Computed values

formula  symmetry  theory  result  measured
sodium pyrosulphate  C2, No. 5  r2SCAN  mean atomic volume 13.4 Å3/atom  Na2S2O7 (P-1): volume = 12.47 Å³/atom (diffraction)
TaNbB2O8  I-4m2  r2SCAN  mean atomic volume 8.9 Å3/atom  -
TaSiCl$_{8}$  C2/m, No. 12  r2SCAN+rVV10  mean atomic volume 26.6 Å3/atom  -
germanium monohydride  I2$_{1}$3, No. 199  r2SCAN  ρ 3.67 g/cm^3; decomposition energy (negative if stable) 118 meV per atom; atomisation energy per atom 2.99 eV per atom  -